First-principles data

BaZrF$_{6}$ (barium hexafluorozirconate) (space group #225) was studied in DFT (r2SCAN), where its volume equals 24.6 Å³ per atom. Measurements on BaZrF6 (Cmme) find a volume of 15.02 Å³/atom (293 K, diffraction). Ta$_{3}$TeI$_{4}$Br$_{3}$ (space group #156) was studied in r2SCAN+rVV10, where its volume equals 30.1 Å³ per atom.